Formula  Space group  Case  Functional  Remark  Result  lab value
RuAsSe  P21/c, No. 14  -  DFT (r2SCAN)  -  shear modulus (Hill average) 101.6 GPa; Young's modulus (Hill average) 248.8 GPa; Poisson's ratio (Hill average) 0.224; longitudinal speed of sound in a polycrystal 5.981 km/s; transverse speed of sound in a polycrystal 3.566 km/s  -
ordered PbMnS1.5Te0.5  Pm, No. 6  -  hybrid DFT (HSE06)  not the ground state  lowest optical phonon at the zone centre (negative if imaginary) 29.77 cm⁻¹  -
TaWSe3Te  P3m1, No. 156  +3% biaxial strain in the (0001) plane  hybrid DFT (HSE06)  -  calculated band gap 0.00 eV  -
In2Te5  I4/m, No. 87  -4.5% biaxial strain in the (001) plane  DFT (r2SCAN)  -  lattice constant a 7.883 Å; lattice constant c 7.529 Å; density 6.159 g/cm³; mean distance to the nearest neighbour 2.855 Å; shortest distance from In to its first shell of neighbours 2.828 Å; longest distance from In to its first shell of neighbours 2.828 Å  -
InGaAl3P5  R3m  -  DFT (PBEsol)  without LO-TO splitting  highest zone-center phonon frequency 460 cm-1  -
Cu3SbS2Te2  Cmm2, No. 35  on the lattice of Cu3VS2Te2  DFT (PBEsol)  without LO-TO splitting  highest zone-center phonon frequency 276 cm-1  -
TiPtNiZn  I-4m2  -1.5% uniaxial strain along [100]  DFT (LDA)  doubtful: the average over energy may be far from the value at the Fermi level itself, and can even change the other way  density of states within about 0.2 eV of the Fermi level 0.677 states/eV per atom  -
Ge3SeTe2  C2/c  -  DFT (PBEsol)  without LO-TO splitting  highest zone-center phonon frequency 171 cm-1  -
Ba9Te2Se  C2/m, No. 12  -  hybrid DFT (HSE06)  -  formation energy -0.96 eV/atom  -
Ni2VPO7  Cm, No. 8  -  PBEsol+SOC  -  largest spin moment on one atom 1.564 μB; largest orbital moment on one atom, in size 0.177 μB  -
LaInO3  P63/mmc, No. 194  -1% uniaxial strain along [11-20]  hybrid DFT (HSE06)  -  volume 15.6 Å³/atom  unstrained LaInO3 (Pnma): volume = 13.97 Å³/atom (295 K, diffraction)
AgAlO2  I-42d, No. 122  -  DFT (PBEsol)  -  energy relative to the R-3m structure 146.8 meV/atom  -